First-principles data

| crystal | space group | case | functional | atomic volume [Å³/atom] | measured |
|---|---|---|---|---|---|
| InP | - | (001)-plane biaxial strain: +1.5% | RPBE | 27 | unstrained InP (F-43m): volume 25.41 Å³/atom (diffraction) |
| Al5TaTiV | P4/mmm | - | PET-OMAD-S (machine-learned potential) | 15 | - |